First-principles data

formula & space group & case & experiment & method & result \\
\hline
HfMo$_{2}$O$_{8}$ & P$\bar{3}$m1 & - & - & DFT-r2SCAN & density 4.54 g/cm³; energy above competing phases -9 meV/atom; cohesive energy 6.22 eV/atom \\
Ge$_{3}$SiS$_{8}$ & P1 & - & - & optB86b-vdW & density 2.87 g/cm³ \\
Cs2MoO4 & Pnma & temperature: 300 & - & Boltzmann equation in PET-MAD, on a structure that the potential relaxed and DFT didn't & mean width of the phonons, as a share of their frequency, at 300 K by the Boltzmann equation in a learned potential 66.30 % \\
Ba$_{3}$IrO$_{6}$ & C2/m & - & - & DFT-HSE06 & calculated least direct gap 2.05 eV \\
CuInTe2 & I-42d & carriers: electrons, per-atom: 0.05 & - & DFT-r2SCAN & superconducting temperature with 0.05 electrons per atom in r2SCAN 2.4 K; superconducting temperature by anisotropic theory with 0.05 electrons per atom in r2SCAN 2.7 K; electron-phonon coupling λ with 0.05 electrons per atom in r2SCAN 0.67; logarithmic mean energy of the phonons that couple with 0.05 electrons per atom in r2SCAN 7.2 meV \\
Sm3Ni6Sb5 & P21/m & - & - & r²SCAN+rVV10 & highest plasma frequency 3.72 eV; ratio of the highest to the middle plasma frequency 1.6 \\
ZnSe & - & - & volume 22.76 Å³/atom (diffraction) & r²SCAN, at 300 K with vibrations & volume at 300 K with vibrations by r2SCAN 22.93 Å³ per atom \\
LiCuFeSnS$_{4}$ & I$\bar{4}$ & - & - & DFT-r2SCAN & bulk modulus 57 GPa \\
BaMg4SnSb2 & R-3m & (10-11) surface & - & DFT-r2SCAN & surface energy 0.62 J/m2 \\
Cs$_{2}$S & P$\bar{3}$m1 & - & - & MPB, on r²SCAN with the gap of HSE06 & shortest wavelength at which a waveguide's dispersion is anomalous 946 nm \\
Mg$_{3}$BiN & P6$_{3}$/mmc & temperature: 600, bands: hse06, carriers: holes, doping: 19 & - & perturbation theory (r²SCAN) & electronic permittivity, as AMSET was given it 12.4 \\
Ca$_{2}$PdO$_{4}$ & Pbam & - & - & DFT-r2SCAN & volume 12.4 Å³/atom \\
MgMo$_{2}$O$_{7}$ & P2$_{1}$ & (12$\bar{1}$)-oriented surface & - & DFT-r2SCAN & surface energy 0.32 J/m2 \\
CuGaSi$_{2}$As$_{4}$ & I$\bar{4}$ & temperature: 300 & - & DFT-r2SCAN & lattice thermal conductivity in its best direction at 300 K by the Boltzmann equation in r2SCAN 28.09 W/(m K); mean lattice thermal conductivity with one isotope of each element at 300 K by the Boltzmann equation in r2SCAN 27.83 W/(m K); share of the heat-carrying phonons' scattering that is by four-phonon collisions at 300 K by the Boltzmann equation in r2SCAN 9.9 %; free path beyond which half of the heat is carried at 300 K by the Boltzmann equation in r2SCAN 322.4 nm; lattice thermal conductivity along a at 300 K by the Boltzmann equation in r2SCAN 28.09 W/(m K); lattice thermal conductivity along b at 300 K by the Boltzmann equation in r2SCAN 28.09 W/(m K) \\
La$_{2}$AlI$_{3}$ & P4/nmm & - & - & DFT-r2SCAN & energy of formation -1.25 eV/atom \\
KAl$_{2}$GeAs & P3m1 & temperature: 300 & - & Boltzmann equation in PET-MAD, on a structure that the potential relaxed and DFT didn't & mean lattice thermal conductivity at 300 K by the Boltzmann equation in a learned potential 4.87 W/(m K); lattice thermal conductivity in its best direction at 300 K by the Boltzmann equation in a learned potential 6.46 W/(m K); lattice thermal conductivity in its worst direction at 300 K by the Boltzmann equation in a learned potential 1.69 W/(m K); ratio of the best direction's lattice thermal conductivity to the worst's at 300 K by the Boltzmann equation in a learned potential 3.82; mean lattice thermal conductivity with one isotope of each element at 300 K by the Boltzmann equation in a learned potential 4.94 W/(m K); mean width of the phonons, as a share of their frequency, at 300 K by the Boltzmann equation in a learned potential 1.43 % \\